Simulation summary

PBEsol run on LiNbO2 in P63/mmc, +1% biaxial strain in the (11-20) plane finished: ε(0) = 15.2
PBEsol run on O2SSr3 in P-3m1 finished: ε(0) = 18.5
PBEsol run on Mg2STe in P3m1, -2% biaxial strain in the (0001) plane finished: ε(0) = 7.8
PBEsol run on ILaO in P4/nmm finished: ε(0) = 12.3
PBE run on SeZn in P63mc, on the lattice of ZnS finished: ε(0) = 8.7; vs measured: unstrained SeZn (zincblende, F-43m): static permittivity 9.2
PBEsol run on IMgPZn in P3m1 (remark: doubtful) finished: ε(0) = 13.2
LDA run on Al3P2As in P3m1 finished: ε(0) = 10.8
PBEsol run on GeHf2N4 in Pm finished: ε(0) = 12.9
PBE run on AsMgNa in P4/nmm, +1.5% uniaxial strain along [001], other dimensions held (remark: doubtful) finished: ε(0) = 19.4
PBEsol run on Hf2O6Zr in C222 finished: ε(0) = 4.7
LDA run on AlBN2 in P-4m2, -3.6% biaxial strain in the (001) plane finished: ε(0) = 9.3
PBEsol run on S3SeZn4 in P3m1, +1% biaxial strain in the (11-20) plane finished: ε(0) = 9.4
PBEsol run on CdMgS2 in R3m, +1.5% biaxial strain in the (10-10) plane finished: ε(0) = 8.1
r²SCAN run on Li3N in P6/mmm finished: ε(0) = 9.9; vs measured: static permittivity 6 (along c, infrared reflectivity)
PBE+D3(BJ) run on MoS2Se2W in P-6m2, +1% biaxial strain in the (0001) plane (remark: doubtful) finished: ε(0) = 13.4
PBEsol run on BeK4P2 in R-3m (remark: doubtful) finished: ε(0) = 8.5
r²SCAN run on AlGaMgSe4 in I-4, at 4 GPa finished: ε(0) = 8.0
PBE run on LaO3Sc in P3m1 finished: ε(0) = 25.9; vs measured: LaO3Sc (Pnma): static permittivity 30 (298 K)
PBEsol run on gamma-MgH2 in Pbcn, started as Pca21 finished: ε(0) = 11.7
PBEsol run on tetragonal O3PbTi, +1.6% biaxial strain in the (001) plane, other dimensions held finished: ε(0) = 100.0; vs measured: unstrained O3PbTi (P4mm): static permittivity 200 (ceramic, approximate)
PBE run on C2SiZr in P3m1 (remark: doubtful) finished: ε(0) = 22.8
PBEsol run on Mg5ZnO6 in P31m, at 5 GPa finished: ε(0) = 6.2
PBE run on rock-salt HLi, +2% uniaxial strain along [111] finished: ε(0) = 15.4; vs measured: unstrained HLi (Fm-3m): static permittivity 12.9 (298 K, 7Li isotope)
PBEsol run on Ba2O6ScTa in Pmm2, -1% biaxial strain in the (010) plane (remark: doubtful) finished: ε(0) = 95.6
PBEsol run on InN2Sc in P3m1, +1.5% biaxial strain in the (0001) plane finished: ε(0) = 13.8
PBEsol run on ScInAlN3 in P3m1 finished: ε(0) = 33.8
PBEsol run on Li2HOCl in Pnma finished: ε(0) = 4.3
PBE+D3(BJ) run on W2SSe3 in P3m1, -1% uniaxial strain along [1-100] finished: ε(0) = 13.0
PBE+D3 run on rock-salt ClLi finished: ε(0) = 13.8; vs measured: static permittivity 11.05 (static)
PBE run on MgZn2O3 in Imm2, +3% biaxial strain in the (001) plane finished: ε(0) = 8.8
PBE run on LiNbO3-type LiO3Ta, +2.4% biaxial strain in the (0001) plane finished: ε(0) = 54.2; vs measured: unstrained LiO3Ta (R3c): static permittivity 45 (single crystal)
PBE+D3(BJ) run on AlS in P63mc, on the lattice of GaS finished: ε(0) = 8.1